compound & space group & case & method & mean atomic volume [Å3/atom] & expt. \\
\hline
TaTiGe₂Si₂ & F222 & - & MACE-MPA-0 (machine-learned potential) & 15 & - \\
AlOI & Pmmn & - & optB88-vdW & 20 & - \\
cubic CoSe₂ & - & - & DFT (PBEsol) & 16 & volume = 16.76 Å³/atom (diffraction) \\
Mg3Zn3SSe5 & Cm & +1.5% biaxial strain in the (001) plane & DFT (LDA) & 24 & - \\
cubic BaTiO₃ & Pm-3m & -2% biaxial strain in the (001) plane & PET-OMat-S (machine-learned potential) & 13 & unstrained BaTiO3 (Pm-3m): volume = 13.14 Å³/atom (298 K, diffraction) \\
In₂Al₂N₃As & Cm & -1.2% uniaxial strain along [010] & DFT (PBEsol) & 15 & - \\
zincblende GaSb & F-43m & +1% biaxial strain in the (001) plane & DFT (PBEsol) & 29 & - \\
InGaTe2 & P-3m1 & - & PET-OMAD-S+D3(BJ) (machine-learned potential) & 30 & - \\
PbSnSbBi & R3m & at 1 GPa & DFT (PBE) & 34 & - \\
InB₂N₃ & Cmc2₁ & - & DFT (PBEsol) & 8 & - \\
lithium palladium oxide (Li₂PdO₂) & Immm & - & DFT (r2SCAN) & 10 & volume = 10.41 Å³/atom (diffraction) \\
GeBi₄Te₇ & P-3m1 & - & GFN1-xTB (tight binding) & 29 & - \\